| Compound | Space group | System | experimental value | Theory | Result |
|---|---|---|---|---|---|
| monoclinic zirconium oxide(001) surface | - | 7.8 Å thick | ZrO2 (phase not stated): electron affinity 2.5 eV | DFT (PBEsol) | electron affinity 3.3 eV |
| Ga5P4As | Imm2 | - | Ga5P4As (alloy, F-43m): band gap 2.2 eV (300 K) | HSE06@PBE | calculated band gap 2.1 eV |
| tetragonal AgCuIn4 intermetallic | I422 | - | - | r2SCAN meta-GGA | density of states within about 0.4 eV of the Fermi level 0.354 states/eV per atom |
| hexagonal Mg2Sc intermetallic | P63/mmc | - | - | r2SCAN meta-GGA | lattice constant a 3.238 Å; lattice constant c 15.64 Å; density 2.187 g/cm³; mean distance to the nearest neighbour 3.202 Å; shortest distance between two atoms 3.196 Å |